Computed values

| Compound | Symmetry | System | Functional | Remark | Volume per atom [Å³/atom] | measured |
|---|---|---|---|---|---|---|
| tetragonal YBaCuFeO5 | P4mm | -1.2% isotropic strain within the (001) plane | GGA-PBEsol | - | 12.3 | - |
| trigonal Ta3Nb5N8 | P3m1 | under uniaxial strain of +1.5% in the [0001] direction | PET-OMAD-S (machine-learned potential) | - | 10.8 | - |
| wurtzite AlN | P63mc | -1.5% uniaxial strain along [11-20] | PET-OMat-S (machine-learned potential) | - | 10.5 | unstrained AlN (P63mc): volume 10.43 Å³/atom (diffraction) |
| 39R-SiC | R3m | - | MACE-MPA-0 (machine-learned potential) | - | 10.6 | SiC (P3m1): volume 10.33 Å³/atom (diffraction) |
| Ti5Al2C3 | R-3m | - | GGA-PBEsol | - | 12.9 | - |
| orthorhombic CdZnTe2 | Pmn21 | -1% isotropic strain within the (001) plane | PBE+D3 | - | 30.9 | - |
| trigonal Ge2Si | P-3m1 | - | DFT-LDA | - | 21.6 | - |
| tetragonal PdMg | P4/mmm | - | r²SCAN | - | 15.6 | PdMg (Pm-3m): volume 15.78 Å³/atom (diffraction) |
| orthorhombic TiGaSb | Fdd2 | +1.6% isotropic strain within the (010) plane | DFT-LDA | - | 18.1 | - |
| monoclinic NiWO4 | P2/c | magnetic moments reversed on every other (001) plane | r²SCAN | - | 10.6 | NiWO4 (P2/c): volume 10.65 Å³/atom (diffraction) |
| orthorhombic Co4Ni3Cu | Pmmm | under 6 GPa pressure | SevenNet-l3i5 (machine-learned potential) | - | 10.7 | - |
| monoclinic Li6NbAsO8 | P2 | under uniaxial strain of +3% in the [010] direction | PET-MAD-S 1.6+D3(BJ) (machine-learned potential) | - | 8.8 | - |
| monoclinic CoNiGeSi | P21 | -1.5% isotropic strain within the (100) plane | DFT-LDA | - | 11.1 | - |
| Ti2WMoSi4 | Pmm2 | +1.5% biaxial strain in the (001) plane | MACE-MPA-0 (machine-learned potential) | doubtful: it relaxed to a cell whose proportions differ from the given one's by over 8% | 14.5 | - |
| cubic BiCl3 | Pm-3m | +1% isotropic strain within the (001) plane | PET-MAD-S 1.6 (machine-learned potential) | - | 40.1 | unstrained BiCl3 (Pna21): volume 27.58 Å³/atom (diffraction) |
| rhombohedral CdBe4S5 | R3m | - | BLYP | - | 16.9 | - |
| monoclinic Ge3Si | Cm | -3% isotropic strain within the (001) plane | Tersoff (force field) | - | 21.0 | - |
| cubic Mo2Ni | Fm-3m | under 3 GPa pressure | PET-OMat-S (machine-learned potential) | - | 15.6 | - |
| orthorhombic In4AsSb3 | Amm2 | - | SCAN | - | 33.1 | - |
| orthorhombic SrGd2Tl2P4 | Pnnm | - | PBE+U | - | 27.8 | - |
| monoclinic BaCaHf2O6 | Pm | under uniaxial strain of +0.75% in the [010] direction | GGA-PBEsol | - | 14.1 | - |
| monoclinic Sn2Pb3SSe4 | Cm | - | r²SCAN | - | 28.4 | - |
| rutile NbO2 | P42/mnm | - | GGA-PBEsol | - | 11.6 | NbO2 (I41/a): volume 11.71 Å³/atom (diffraction) |
| monoclinic ZnSiO3 | C2/m | -0.8% isotropic strain within the (010) plane | GGA-PBE | - | 9.8 | unstrained ZnSiO3 (C2/c): volume 11.05 Å³/atom (diffraction) |